DFT results

compound, symmetry, case, theory, result, experiment
WSTe, "P3m1, no. 156", -, rVV10, lowest q = 0 optical phonon frequency ν_opt (minus sign if imaginary) 18.55 cm-1, -
Rb4BeAs2, "R-3m, no. 166", -, SevenNet-l3i5 (machine-learned potential), lowest q = 0 optical phonon frequency ν_opt (minus sign if imaginary) 33.26 cm-1, -
Cu2CdSnS2Te2, Fmm2, -, DFT-PBEsol, "lowest q = 0 optical phonon frequency ν_opt (minus sign if imaginary) 44.26 cm-1; direction-averaged lattice contribution to the thermal conductivity at 300 K 3.606 W/(m K); mean phonon thermal conductivity κ_ph at 300 K, excluding phonon-isotope scattering 3.651 W/(m K)", -
beta-Si3N4, -, shear strain of +1.12% between the [0001] and [1-100] directions, DFT-r2SCAN, "lowest q = 0 optical phonon frequency ν_opt (minus sign if imaginary) 185.1 cm-1; orientationally averaged electronic relative permittivity ε_r,∞ 4.005; mean long-wavelength refractive index 2.001", "unstrained Si3N4 (P63/m): electronic permittivity = 4; unstrained Si3N4 (β, P63/m): refractive index = 2.05 (at 589 nm, least principal value)"
YGaI4, "C2/m, no. 12", -, DFT (LDA), lowest q = 0 optical phonon frequency ν_opt (minus sign if imaginary) 35.74 cm-1, -
L12 TiIr3, Pm-3m, at 20 GPa, DFT-PBEsol, lowest q = 0 optical phonon frequency ν_opt (minus sign if imaginary) 151.2 cm-1, -
K2TiH6, P-62m, -, WC, lowest q = 0 optical phonon frequency ν_opt (minus sign if imaginary) 86.90 cm-1, -
Pt3Se4Te2, "P3m1, no. 156", -, r2SCAN+D3(BJ), lowest q = 0 optical phonon frequency ν_opt (minus sign if imaginary) 30.45 cm-1, -